Crystal & Space group & experimental value & Functional & Remark & Result \\
\hline
C4H16N10O6S & P-1, no. 2 & - & r²SCAN+rVV10 & - & number of electrons in occupied 2p states per N atom 3.7; nitrogen 2p band centre (filled states only, valence band top at zero) -5.96 eV; number of electrons in occupied 3p states per S atom 1.2; sulfur 3p band centre (filled states only, valence band top at zero) -7.38 eV \\
BeLiBO3 & P-1, no. 2 & - & DFT-r2SCAN & - & number of electrons in occupied 2p states per B atom 1.1; boron 2p band centre (filled states only, valence band top at zero) -4.22 eV; number of electrons in occupied 2p states per O atom 5.0; oxygen 2p band centre (filled states only, valence band top at zero) -2.50 eV \\
ordered Hf0.5Zr2.5In & Pbam, no. 55 & - & DFT-r2SCAN & - & minimum Hf–Zr interatomic distance 3.14 angstrom; minimum Zr–In interatomic distance 3.14 angstrom; NN Zr–Zr separation 3.15 angstrom \\
Ba2MnHfO6 & Fm-3m & - & r²SCAN+U & - & average QTAIM charge of Ba 1.57 e; average QTAIM charge of Mn 2.03 e; average QTAIM charge of Hf 2.64 e; average QTAIM charge of O -1.30 e \\
NaCuMnTe2 & P3m1 & - & DFT-HSE06 & - & calculated minimum direct band gap 2.02 eV; bandgap calculated with spin–orbit coupling (SOC) 1.70 eV \\
cesium hexafluoroantimonate & R-3, no. 148 & volume = 18.62 Å³/atom (diffraction) & DFT-r2SCAN & - & cell volume per atom 18 Å3/atom \\
HfAg4Zn5 & P4/mmm & - & DFT-r2SCAN & - & number of electrons in occupied 5d states per Hf atom 3.6; hafnium 5d band centre (filled states only, Fermi level at zero) -1.82 eV; number of electrons in occupied 4d states per Ag atom 9.9; silver 4d band centre (filled states only, Fermi level at zero) -5.36 eV; number of electrons in occupied 3d states per Zn atom 10; zinc 3d band centre (filled states only, Fermi level at zero) -7.68 eV \\
PuPdO4 & P21/c, no. 14 & - & r²SCAN+U & - & largest magnetic moment from the spin density integrated over an atomic sphere 2.88 Bohr magnetons; min E(other magnetic orders) − min E(altermagnetic orders) -1.1 meV per magnetic atom \\
Pd9Sc2Sr & R-3m, no. 166 & - & DFT-r2SCAN & - & number of electrons in occupied 3d states per Sc atom 1.6; scandium 3d band centre (filled states only, Fermi level at zero) -2.51 eV; number of electrons in occupied 4d states per Pd atom 9.4; palladium 4d band centre (filled states only, Fermi level at zero) -2.83 eV \\
Tl6SeS2 & P31m & - & r²SCAN+rVV10 & - & number of electrons in occupied 6s states per Tl atom 1.7; thallium 6s band centre (filled states only, valence band top at zero) -4.69 eV; number of electrons in occupied 6p states per Tl atom 1.2; number of electrons in occupied 4p states per Se atom 4.5; selenium 4p band centre (filled states only, valence band top at zero) -1.80 eV; number of electrons in occupied 3p states per S atom 4.6 \\
Pd4LaCaSi4 & P4/mmm, no. 123 & - & DFT-r2SCAN & - & number of electrons in occupied 5d states per La atom 2.2; lanthanum 5d band centre (filled states only, Fermi level at zero) -2.60 eV; number of electrons in occupied 4f states per La atom 0.2; lanthanum 4f band centre (filled states only, Fermi level at zero) -2.41 eV; number of electrons in occupied 4d states per Pd atom 9.3; palladium 4d band centre (filled states only, Fermi level at zero) -3.81 eV \\
GdAuAl4Ge2 & R-3m & - & DFT-r2SCAN & - & bandgap calculated with spin–orbit coupling (SOC) 0.00 eV \\
Rh4NbTi5 & P4/mmm, no. 123 & - & DFT-r2SCAN & - & Ti 3d partial density of states at the Fermi level per eV per Ti atom 1.04; Nb 4d partial density of states at the Fermi level per eV per Nb atom 0.91; Rh 4d partial density of states at the Fermi level per eV per Rh atom 0.58 \\
Rh2PdZnO6 & Cmmm, no. 65 & - & DFT-r2SCAN & - & spectral reflectance R(λ) at 450 nm 33 %; spectral reflectance R(λ) at 550 nm 32 %; spectral reflectance R(λ) at 633 nm 25 %; spectral reflectance R(λ) at 650 nm 24 % \\
AlCdBO4 & I-4, no. 82 & - & DFT-HSE06 & - & calculated minimum direct band gap 5.31 eV; bandgap calculated with spin–orbit coupling (SOC) 4.85 eV \\
C15H17N3OS & P-1, no. 2 & - & r²SCAN+rVV10 & - & effective mass of electrons at an angle of 12° to the crystallographic b axis 2.6 m_0; effective electron mass at 12° to the a* axis 6.8 m_0 \\
Au2MgF8 & P21/c, no. 14 & - & DFT-r2SCAN & - & C44 18.8 GPa; C55 34.8 GPa; C66 8.3 GPa; C15 -0.8 GPa; C25 -1.9 GPa; C35 8.1 GPa \\
Ag4Pd4Mg & I4/mmm, no. 139 & - & DFT-r2SCAN & metallic, and in good metals electrons carry most of the heat & bulk modulus divided by modulus of rigidity 2.90; vl 4.31 km/s; S-wave velocity VS 2.09 km/s; average elastic wave velocity vm 2.35 km/s; Debye temperature 278 K; minimum phonon thermal conductivity 0.74 W/(m K) \\
TiRb3Se3 & C2/m, no. 12 & - & r²SCAN+rVV10 & - & minimum Ti–Se interatomic distance 2.43 angstrom; minimum Rb–Se interatomic distance 3.27 angstrom \\
PuTl2NaF6 & C2/m, no. 12 & - & DFT-r2SCAN & - & Pu local moment 4.34 Bohr magnetons \\
KRhGeO4 & Imma & - & r²SCAN shifted to the HSE06 gap & - & direct optical absorption onset E_onset at 1 μm⁻¹ 3.27 eV; calculated absorption threshold measured from the band-gap energy 0.11 eV; direct optical absorption onset E_onset at 10 μm⁻¹ 3.70 eV; coefficient of direct absorption for 589 nm light 0.00 per μm; ideal solar cell efficiency η (thickness L = 0.5 μm, direct absorption) 2.3 % \\
TlRbSe & P21/m, no. 11 & - & r²SCAN+rVV10 & - & minimum Tl–Se interatomic distance 2.92 angstrom; minimum Rb–Se interatomic distance 3.39 angstrom \\
Sc4Hf3O12 & P-1 & - & DFT-r2SCAN & - & electron m* at 17° relative to [10−1] 2.4 m_0; electron m* at 22° relative to [1−10] 3.0 m_0; electron m* at 26° relative to [111] 6.1 m_0 \\
VHf5Si4 & P4/m, no. 83 & - & DFT-r2SCAN & - & DOS at the Fermi level (SOC included) 0.39 per eV per atom; cohesive energy with SOC 6.14 eV per atom \\